{"formula": "tungsten molybdenum oxide W₂MoO₉", "sg": "Cmmm, orthorhombic", "case": "ε_[010] = -1.5%, uniaxial", "xc": "DFT-PBEsol", "maximum distance from W to its first-shell neighbors [angstrom]": 1.913, "mean ε_trans [%]": 0.209}
{"formula": "CsNbS3", "sg": "Pm-3m", "xc": "SevenNet-0 (machine-learned potential)", "atomic volume [Å^3/atom]": 24.0}
{"formula": "Ti3VSi4", "sg": "Pm", "xc": "r2SCAN+rVV10", "electronic DOS in a window of about ±0.2 eV centered on the Fermi energy [states/eV per atom]": 0.501}
{"formula": "TiPtSi", "sg": "F-43m", "xc": "DFT-PBEsol", "remark": "without LO-TO splitting", "highest optical phonon frequency at Γ [1/cm]": 295}
{"formula": "iron germanide Fe₇Ge₄", "sg": "P6̄m2, hexagonal", "xc": "AM05", "remark": "doubtful: it includes the strain energy of another functional's geometry", "formation energy from the elements [eV atom⁻¹]": -0.06}
{"formula": "Co3NiSi4", "sg": "R3", "case": "-1.5% uniaxial strain along [1-100]", "xc": "MACE-MPA-0 (machine-learned potential)", "atomic volume [Å^3/atom]": 10.7}
{"formula": "niobium manganese boride NbMnB₄", "sg": "Pmmm, orthorhombic", "case": "ε_[010] = -1.5%, uniaxial", "xc": "DFT-PBEsol", "electronic DOS in a window of about ±0.4 eV centered on the Fermi energy [states/eV per atom]": 0.380, "largest local spin magnetic moment μ_spin [μB]": 1.852, "energy relative to the unstrained structure [meV atom⁻¹]": 2.387, "applied uniaxial stress (σ > 0 for tension) [GPa]": -6.051}
{"formula": "Cu₆PAs", "sg": "P4/mmm, tetragonal", "xc": "DFT-PBEsol", "formation energy from the elements [eV atom⁻¹]": -0.01}
{"formula": "GaAlPAs", "sg": "R3m", "case": "+0.5% biaxial strain in the (11-20) plane", "xc": "GFN1-xTB (tight binding)", "atomic volume [Å^3/atom]": 22.4}
{"formula": "rubidium lithium tantalum oxide RbLiTa₂O₆", "sg": "Amm2, orthorhombic", "xc": "DFT-PBE", "ρ [g cm⁻³]": 6.969, "mean distance to the closest neighbouring atom [angstrom]": 2.023, "cell parameter a [angstrom]": 7.974, "cell length b [angstrom]": 5.677, "cell parameter along the c axis [angstrom]": 5.793, "average nearest-neighbor distance at the 12-coordinate Rb site [angstrom]": 2.897}
{"formula": "zinc telluride ZnTe", "xc": "DFT (LDA)", "atomic volume [Å^3/atom]": 27.1, "observed": "volume = 28.22 Å³/atom (diffraction)"}
{"formula": "tantalum tungsten oxide TaWO₄", "sg": "P6̄m2, hexagonal", "xc": "rev-vdW-DF2", "formation energy from the elements [eV atom⁻¹]": -2.24}
{"formula": "awaruite (FeNi₃)", "case": "biaxially strained by +1% in the (001) plane", "xc": "DFT (LDA)", "electronic DOS in a window of about ±0.2 eV centered on the Fermi energy [states/eV per atom]": 0.824, "mean Fermi velocity ⟨vF⟩ [10⁵ m/s]": 2.682, "spin polarization around the Fermi energy [%]": -60.24, "largest local spin magnetic moment μ_spin [μB]": 2.766, "observed": "unstrained FeNi3 (Cu3Au type, Pm-3m): ordered moment = 2.99 μB (for Fe, ordered state)"}
{"formula": "molybdenum tungsten nitride MoW₂N₃", "sg": "P6̄2c, hexagonal", "case": "ε_biax = +2% in the (112̄0) plane, all other strains zero", "xc": "DFT-PBEsol", "remark": "doubtful", "energy relative to the unstrained structure [meV atom⁻¹]": 17.14}
{"formula": "Al₂AsSb", "sg": "R3m, rhombohedral", "xc": "PET-OMAD-S (machine-learned potential)", "incompressibility [GPa]": 57}
{"formula": "hafnium zirconium selenide HfZrSe₄", "sg": "I4̄m2, tetragonal", "xc": "DFT-PBE", "remark": "doubtful: so small a gap may close between the k-points", "calculated bandgap energy [eV]": 0.06}